First-principles data

Formula  Symmetry  System  expt.  Method  Result
tetragonal lead(II) titanate  -  -  a = 3.904, c = 4.157 Å (295 K, experimental ambient value quoted from Joseph et al.)  r2SCAN  unit-cell edge length a 3.868 Å; c-axis lattice parameter 4.357 Å
Au2Nb3  I4/mmm, no. 139  -  a = 3.38, c = 15.18 Å (diffraction)  r2SCAN  unit-cell edge length a 3.401 Å; c-axis lattice parameter 15.29 Å
In3Ag13  Amm2, no. 38  -  -  r2SCAN  unit-cell edge length a 8.373 Å; b-axis length 8.179 Å; c-axis lattice parameter 8.483 Å
Sb2Se2Te  R-3m, no. 166  -  a = 4.115 Å (tetradymite type)  r2SCAN+D3(BJ)  unit-cell edge length a 4.113 Å; c-axis lattice parameter 29.46 Å
SnAu7Ba2  P-4m2, no. 115  Zn_Sn center, 1-in-4 replacement  -  r2SCAN  unit-cell edge length a 4.611 Å; c-axis lattice parameter 11.62 Å; avg. dopant–NN distance (8 neighbors) 2.950 Å; relative change in mean atomic volume -0.591 %
Bi2Se2S  C2/m, no. 12  -  -  HSE06+D3  unit-cell edge length a 7.075 Å; b-axis length 4.085 Å; c-axis lattice parameter 9.996 Å; ρ_calc 7.191 g/cm3; average nearest-neighbor distance 2.858 Å; average distance between Se and its 3 nearest neighbours 2.829 Å
HfH2S2  C2/m, no. 12  -  -  r2SCAN+D3(BJ)  unit-cell edge length a 6.271 Å; b-axis length 3.626 Å; c-axis lattice parameter 8.324 Å; ρ_calc 4.293 g/cm3; average nearest-neighbor distance 1.819 Å; average distance between Hf and its 6 nearest neighbours 2.535 Å
palladium  Fm-3m, no. 225  Pt_Pd center, 1-in-27 replacement  -  r2SCAN  unit-cell edge length a 3.912 Å; avg. dopant–NN distance (12 neighbors) 2.767 Å; relative change in mean atomic volume 0.046 %
zincblende magnesium selenide  F-43m, no. 216  Si_Mg center, Si doping level: 12.5%  -  HSE06  unit-cell edge length a 5.987 Å; avg. dopant–NN distance (4 neighbors) 2.648 Å; relative change in mean atomic volume 1.716 %
stannite-type SnHgCu2Te4  -  Ir_Sn center, 1-in-4 replacement  -  r2SCAN  unit-cell edge length a 6.241 Å; c-axis lattice parameter 12.14 Å; avg. dopant–NN distance (4 neighbors) 2.543 Å; relative change in mean atomic volume -2.429 %
Al4Ga4P7As  R3m, no. 160  -  -  r2SCAN  unit-cell edge length a 3.883 Å; c-axis lattice parameter 76.10 Å
SnZr2  P63/mmc, no. 194  Hf_Zr center (11-fold site), 1-in-24 replacement  -  r2SCAN  unit-cell edge length a 5.059 Å; c-axis lattice parameter 5.970 Å; avg. dopant–NN distance (11 neighbors) 3.118 Å; relative change in mean atomic volume -0.159 %